Simulation summary

Formula; Space group; Case; Functional; Remark; Result; measured
ScCoZn; Imma; -; DFT-r2SCAN; -; DOS near EF (about ±0.4 eV) 0.801 states/eV per atom; -
BaPt2Cu2Au; Cccm; -; DFT-PBEsol; -; formation energy -0.32 eV/atom; -
Mg2Ga2S5; -; 2D form; MS0; -; VBM depth below vacuum 5.77 eV; -
TaV5; P-3m1; -; PET-OMat-S (machine-learned potential); -; volume 14.3 A^3/atom; -
ordered MoSi0.5Ge1.5; Amm2; -; DFT-r2SCAN; -; bulk elastic modulus 186 GPa; -
HfZrCu2Ga2; P-3m1; SL with (m, n) = (1, 1); DFT-HSE06; -; theoretical energy band gap 0.00 eV; -
CePt4; I4/mmm; -; DFT-r2SCAN; -; formation energy -0.64 eV/atom; -
rutile titanium(IV) oxide; -; -; DFT-r2SCAN; -; volume 10.4 A^3/atom; volume 10.41 Å³/atom (diffraction)
ordered YSn0.5Ge0.5; Amm2; SL with (m, n) = (1, 1); r2SCAN-L; -; theoretical energy band gap 0.00 eV; -
Cu3Ag3Al2; Pmm2; SL with (m, n) = (1, 1); DFT-PBEsol; -; "DOS near EF (about ±0.4 eV) 0.309 states/eV per atom; Voigt–Reuss–Hill shear modulus 42.93 GPa; E_VRH 116.2 GPa; highest Γ-point phonon frequency of the simulation cell 295.1 cm⁻¹; νH 0.353; polycrystalline longitudinal sound velocity 4.768 km/s"; -
Na2SrSeS; P3m1; SL with (m, n) = (1, 1); DFT-HSE06; -; volume 26.2 A^3/atom; -
SmBiO2Br2; P4mm; 1 + 1 superlattice; OFR2; -; theoretical energy band gap 0.00 eV; -
Zn2Sn2Ge2P2BiAs; P1; SL with (m, n) = (1, 1); rSCAN; doubtful: it includes the strain energy of another functional's geometry; formation energy 0.04 eV/atom; -
CaZnP; C2/m; -; DFT-PBEsol; -; formation energy -0.78 eV/atom; -
HfCuGa; P63/mmc; -; DFT-PBEsol; -; volume 15.7 A^3/atom; -
Ba2CuAgSb2; P-3m1; SL with (m, n) = (2, 2); PET-OMat-S (machine-learned potential); -; bulk elastic modulus 41 GPa; -
Mg4Ta2Pd3Pt3; Pmma; SL with (m, n) = (2, 2); PET-MAD-S 1.6 (machine-learned potential); -; "Voigt–Reuss–Hill shear modulus 52.81 GPa; E_VRH 138.4 GPa; νH 0.310; polycrystalline longitudinal sound velocity 4.012 km/s; polycrystalline transverse sound velocity 2.105 km/s; ΘD (elastic) 279.1 K"; -
Sr2Fe2As2N; C2/m; -; DFT-PBEsol; -; volume 17.8 A^3/atom; -
Y2Co4SiGe; C2/m; SL with (m, n) = (2, 2); DFT-PBEsol; -; volume 15.2 A^3/atom; -
ordered ZrTe0.5Se0.5; Pmc21; -; DFT-r2SCAN; -; "cell parameter a 3.694 angstrom; unit cell dimension b 6.852 angstrom; cell length c 7.241 angstrom; theoretical density 7.049 g/cc; nearest-neighbor distance averaged over all atoms 2.784 angstrom; average distance between Zr and its 8 nearest neighbours 2.970 angstrom"; -
rock salt hafnium(III) nitride; -; -; TASK; -; DOS near EF (about ±0.4 eV) 0.279 states/eV per atom; -
BaSe2Te; P-421m; -; DFT-r2SCAN; -; theoretical energy band gap 1.33 eV; -
CsRbZn2Sb2; P-3m1; -; DFT-r2SCAN; -; formation energy -0.51 eV/atom; -
Pb2Sn4S4TeSe; Cm; 1 + 1 superlattice; DFT-HSE06; -; theoretical energy band gap 1.24 eV; -
Nb5Ru; C2/m; -; PET-OMAD-S (machine-learned potential); -; bulk elastic modulus 176 GPa; -
TiZnGa; P63/mmc; -; SOGGA; -; volume 14.7 A^3/atom; -
Ca6SnGeO2; Pmma; SL with (m, n) = (2, 2); SevenNet-l3i5+D3(BJ) (machine-learned potential); -; bulk elastic modulus 70 GPa; -
Ti4AlGaO2; P-3m1; SL with (m, n) = (2, 2); BEEF-vdW; -; formation energy -1.47 eV/atom; -
Zr3GaC; Cmcm; -; SevenNet-0 (machine-learned potential); -; "Voigt–Reuss–Hill shear modulus 34.34 GPa; E_VRH 92.77 GPa; highest Γ-point phonon frequency of the simulation cell 569.5 cm⁻¹; νH 0.351; polycrystalline longitudinal sound velocity 4.771 km/s; polycrystalline transverse sound velocity 2.287 km/s"; -
CuRuAl2; P4/mmm; SL with (m, n) = (2, 2); DFT-HSE06; doubtful: it includes the strain energy of another functional's geometry; formation energy -0.62 eV/atom; -
PdRu; P-3m1; SL with (m, n) = (2, 2); DFT-r2SCAN; -; volume 14.2 A^3/atom; -
1T-manganese diselenide; -; -; mBEEF; -; magnetization M 1.00 μB/atom; MnSe2 (P-3m1): saturation moment per atom 1.3 μB (monolayer, film, approximate, MBE-grown on GaSe-seeded GaAs)